Calculated properties

Crystal; Symmetry; Functional; Result; lab value
VPO₄; Pnma; r2SCAN+U; "largest spin moment within a sphere 1.51 μB; mean spin splitting in the top 1 eV of filled states 0.004 eV; mean spin splitting in the bottom 1 eV of empty states 0.005 eV; best other order less best altermagnet -0.8 meV per magnetic atom"; VPO4 (Cmcm): ordered moment = 0.8 μB (for V, at 2 K, by neutron diffraction, on a powder)
K₂CuSi₄O₁₀; P2₁/m; r2SCAN+U; "largest spin moment within a sphere 0.74 μB; best other order less best altermagnet -0.2 meV per magnetic atom"; -
VFeNi6; P4/mmm; r2SCAN meta-GGA; largest spin moment within a sphere 3.29 μB; -
ZrTiAs; Pnma; r2SCAN meta-GGA; largest spin moment within a sphere 0.51 μB; -
Ba₄CaMo₃O₁₂; Immm; r2SCAN+U; largest spin moment within a sphere 1.00 μB; -
Cr₂Pd₉Sb; P4/mmm; r2SCAN meta-GGA; largest spin moment within a sphere 3.43 μB; -
Cr₂Mn₄Ga₃N₃; C2/c; r2SCAN meta-GGA; "largest spin moment within a sphere 3.23 μB; best other order less best altermagnet -120 meV per magnetic atom"; -
KAcCuO₃; C2/m; r2SCAN+U; largest spin moment within a sphere 0.53 μB; -